First-principles data

formula & symmetry & system & theory & average volume per atom [A^3/atom] & measured \\
\hline
ordered NaIn$_{0.5}$Ga$_{0.5}$Se$_{2}$ & I$\bar{4}$2m & - & PET-MAD-S 1.6 (machine-learned potential) & 28.5 & - \\
TlInCd$_{2}$F$_{4}$Cl$_{2}$ & I4mm & pressurized to 4 GPa & r2SCAN+SOC & 19.5 & - \\
Sc$_{3}$CuIn$_{2}$ & P4/mmm & - & PBEsol & 19.9 & - \\
NbVFe$_{2}$Sb$_{2}$ & P$\bar{4}$m2 & - & PBEsol & 16.4 & - \\
PdCu$_{4}$ & I4/m & under uniaxial strain of +0.75% in the [001] direction & PBEsol & 12.0 & unstrained PdCu4 (P42/m): volume = 12.44 Å³/atom (diffraction) \\
Ni4AlGe3 & Im-3m & - & mBEEF & 12.0 & - \\
Cd2GeTe4 & I-4 & - & vdW-DF3-opt2 & 32.9 & - \\
barium yttrium oxide & Fd$\bar{3}$m & (110) in-plane biaxial strain of +0.75% & PET-OMAD-S (machine-learned potential) & 17.4 & - \\
TiNiGe & P$\bar{6}$2m & - & MACE-MPA-0 (machine-learned potential) & 14.0 & - \\
MoRu$_{4}$Co & R3 & (0001) in-plane biaxial strain of +1.6% & PET-OMat-S (machine-learned potential) & 13.8 & - \\
Ca$_{2}$Sn$_{2}$GeP & P4mm & - & optB88-vdW & 27.7 & - \\
Sc$_{3}$Sb$_{2}$S & P$\bar{3}$m1 & - & OFR2 & 22.1 & - \\